DFT results

According to HISS, rhombohedral TaZrCrMo₃ in R3m, No. 160 has a shear modulus (VRH average) of 82.56 GPa, a Young's modulus (Voigt–Reuss–Hill average) of 222.0 GPa, an elastic stiffness coefficient c11 of 366.9 GPa, an elastic stiffness coefficient c12 of 177.8 GPa, an elastic stiffness coefficient c13 of 172.7 GPa and an elastic stiffness coefficient c33 of 361.0 GPa.

At the TM level, orthorhombic CsVTe₃ in C222₁, No. 20 shows a mean density of states in a window of roughly ±0.2 eV centred on EF of 0.281 states/eV per atom.

According to HSE06, pyrite PtN₂ has a computed band-gap energy of 2.45 eV.

According to HSE06, cubic HfTiMoPd in F4̄3m, No. 216 (on the lattice of HfTiMoCu) has a mean density of states in a window of roughly ±0.2 eV centred on EF of 0.308 states/eV per atom and an average Fermi velocity of 4.758 10⁵ m/s.

At the mBEEF level, trigonal LiYSTe in P3m1, No. 156 shows a V/N of 26.5 Å³/atom.

At the PBEsol level, trigonal K₆O₂S in P3̄1m, No. 162 shows a lowest ω_opt(Γ) (< 0 if imaginary) of 37.22 cm^-1.

According to HSE06, orthorhombic YGeBi in Cmcm, No. 63 has a mean density of states in a window of roughly ±0.2 eV centred on EF of 0.326 states/eV per atom.

At the r2SCAN level, tetragonal Mg₂Y₃Ag in P4/mmm, No. 123 shows a V/N of 26.3 Å³/atom.

According to HSE12+SOC, BaSrAgZn in R3m (remark: doubtful) has an average Fermi velocity of 5.121 10⁵ m/s.

According to HSEsol, tetragonal Ta₂TiNi in P4mm, No. 99 has a mean density of states in a window of roughly ±0.2 eV centred on EF of 0.506 states/eV per atom and an average Fermi velocity of 3.500 10⁵ m/s.

According to PBEsol+U, CsFeF6 in R-3m has a magnetic moment of 0.38 μB per atom.

According to SG4, 4H-Ge (-2.4% uniaxial strain along [11-20], other dimensions held) (remark: without LO-TO splitting) has a maximum zone-center phonon frequency (no LO-TO splitting) of 295 cm^-1. When unstrained Ge (diamond, Fd-3m) is measured, the highest zone-centre phonon is 300.7 cm⁻¹ (single crystal, 298 K, Raman scattering).

According to PBEsol, tetragonal CdNiSnSe₄ in I4̄, No. 82 (remark: not the ground state) has a lowest ω_opt(Γ) (< 0 if imaginary) of 34.61 cm^-1.

At the HISS level, monoclinic Ba₃In₂As₃P in C2, No. 5 (at 3 GPa) shows a computed band-gap energy of 1.79 eV.

At the PET-OMat-S (machine-learned potential) level, Ag2HgBr2I2 in P1 shows a lowest ω_opt(Γ) (< 0 if imaginary) of 25.92 cm^-1.

At the r2SCAN level, triclinic RbCdBiBr₃Cl₃ in P1, No. 1 shows a bulk modulus K of 13 GPa.

According to LDA, orthorhombic Ba₄SSe₃ in Cmmm, No. 65 (+2.4% biaxial strain in the (100) plane) has a computed band-gap energy of 1.84 eV.

According to PBEsol, orthorhombic NbMo in Amm2, No. 38 has a ΘD (elastic) of 385.2 K. Measurements on Nb0.5Mo0.5 (alloy, bcc, Im-3m) find a Debye temperature of 380 K (calorimetric).

According to PBEsol, orthorhombic Ag₂SiSTe₂ in Cmc2₁, No. 36 (remark: without LO-TO splitting) has a maximum zone-center phonon frequency (no LO-TO splitting) of 420 cm^-1.

At the PBEsol level, CdIn2SiO6 in R3 (+1.5% biaxial strain in the (0001) plane) (remark: without LO-TO splitting) shows a maximum zone-center phonon frequency (no LO-TO splitting) of 660 cm^-1.

At the r²SCAN+SOC level, Al5P3Sb2 in R3m shows a formation energy from the elements of -0.47 eV/atom.

According to LDA, tetragonal GeP has a V/N of 17.2 Å³/atom. In the lab, GeP (C2/m) shows a volume of 20.75 Å³/atom (90 K, diffraction).

At the optB88-vdW level, Al4TeSeS2Br4 in P1 shows a bulk modulus K of 16 GPa.

At the PBEsol level, triclinic Cu₂HgBr₃I in P1, No. 1 shows a shear modulus (VRH average) of 7.95 GPa, a Young's modulus (Voigt–Reuss–Hill average) of 20.95 GPa, a Poisson's ratio (Voigt–Reuss–Hill average) of 0.317, a polycrystalline longitudinal sound velocity of 2.256 km/s, a transverse sound velocity vt of the polycrystalline aggregate of 1.167 km/s and a ΘD (elastic) of 127.8 K.